First-principles data

## Pd<sub>5</sub>Te<sub>6</sub> [C2/m], (021) surface plane
r2SCAN+rVV10 results
surface energy: 0.5 J/m2

## Ba2Ag2Te3 [C2/m]
r2SCAN results
magnetic moment: 0.0 μB/atom

## Y<sub>2</sub>CrSbO<sub>7</sub> [Imma]
r2SCAN+U results
remark: the magnetic order is undecided
magnetic moment: 0.3 μB/atom
measured: Y2CrSbO7 (pyrochlore, Cr/Sb disordered, Fd-3m): saturation moment per atom = 0.2355 μB (powder, in a saturating field, SQUID magnetometry)

## Rb<sub>2</sub>Ba(CO<sub>3</sub>)<sub>2</sub> [R-3m]
r2SCAN+rVV10 results
shear modulus: 15 GPa
Young's modulus: 41 GPa

## Te2O5 [P21], temperature: 300
HSE06 results
lattice thermal conductivity along c at 300 K by the Boltzmann equation in HSE06: 3.11 W/(m K)

## YThN<sub>2</sub> [P4/mmm]
r2SCAN results
magnetic moment: 0.0 μB/atom

## Ba<sub>2</sub>Zn<sub>2</sub>Sb<sub>3</sub> [C2/m]
r2SCAN+rVV10 results
magnetic moment: 0.0 μB/atom

## Hg<sub>3</sub>In<sub>4</sub>S [R-3m], (01-18) surface plane
r2SCAN+rVV10 results
surface energy: 0.5 J/m2

## monoclinic ZnAs<sub>2</sub>
Boltzmann equation in r2SCAN results
share of the lattice thermal conductivity that is tunnelling between modes at 300 K by the Boltzmann equation in r2SCAN: 1.98 %
ratio of the best direction's lattice thermal conductivity to the worst's at 300 K by the Boltzmann equation in r2SCAN: 1.31
lattice thermal conductivity in its worst direction at 300 K by the Boltzmann equation in r2SCAN: 9.36 W/(m K)
mean width of the phonons, as a share of their frequency, in r2SCAN at 300 K: 1.0 %
mean lattice thermal conductivity at 300 K by the Boltzmann equation in r2SCAN: 10.42 W/(m K)

## LaMo<sub>2</sub>O<sub>6</sub> [P2<sub>1</sub>]
r2SCAN+U, with HSE06's ε∞ results
highest vibration at Γ, with the longitudinal shift: 756 cm⁻¹
static birefringence: 1.54

## Ag<sub>2</sub>HgSI<sub>2</sub> [Cmc2<sub>1</sub>]
rev-vdW-DF2 results
formation energy: -0.2 eV/atom

## BaAu<sub>2</sub>SnS<sub>4</sub> [I222]
r2SCAN+rVV10 results
shear modulus: 12 GPa
Young's modulus: 32 GPa

## LaLuS3 [Pnma]
r2SCAN results
magnetic moment: 0.0 μB/atom

## BaLa<sub>2</sub>Ru [Pmmn]
r2SCAN results
remark: the magnetic order is undecided
largest atomic moment: 0.12 μB
magnetisation: 0.02 T
size of the spin polarisation at Fermi level: 24 %

## L21 Co<sub>2</sub>TiSn
r2SCAN+rVV10 results
density: 8.59 g/cm³
energy above competing phases: -75 meV/atom
cohesive energy: 4.99 eV/atom
states at Fermi level: 0.21 per eV per atom
measured: density = 8.49 g/cm³ (AlCu2Mn type, X-ray density)

## La<sub>2</sub>MgMnO<sub>6</sub> [R-3], (10-14) surface plane
r2SCAN results
surface energy: 1.3 J/m2